Computed values

compound; symmetry; system; functional; volume per atom [Å³ per atom]; expt.
NiCuRu2; P4mm; -; GGA-PBEsol; 12.2; -
In2GeTe; I-42d; -0.8% equibiaxial strain in (001); GGA-PBEsol; 32.0; -
Ti2Se3; R-3c; +0.5% biaxial strain in the (0001) plane; GGA-PBEsol; 19.9; -
CoTa4Si; I422; uniaxially strained by +0.8% along [110]; PET-OMat-S (machine-learned potential); 16.0; -
HfYP2; R-3m; -; HSE; 19.9; -
Pb2ScNaO6; R3; -0.5% equibiaxial strain in (10-10); r²SCAN; 13.2; -
ullmannite-type BiIrTe; -; -; LAK; 24.8; -
AlInCu2O4; P2/m; -; r²SCAN; 11.8; -
Ag2PbGeCl6; R3; -; r2SCAN+rVV10; 26.3; -
Ga2Al3N5; Imm2; at 5 GPa; GGA-PBEsol; 10.6; -
wurtzite ZnTe; -; +1.5% equibiaxial strain in (10-10); r²SCAN; 29.1; unstrained ZnTe (P63mc): volume = 27.59 Å³/atom (diffraction)
FeLaC; P4/nmm; -; HSEsol; 16.8; -
AgRh2Ru3; P3m1; -; r2SCAN+rVV10; 14.0; -
CdRh2In; Fm-3m; -; GGA-PBEsol; 16.0; -
CaH2S2; P-3m1; -; r2SCAN+rVV10; 19.1; -
Zn2Au2Ba3As4; P-3m1; -; HSE; 26.2; -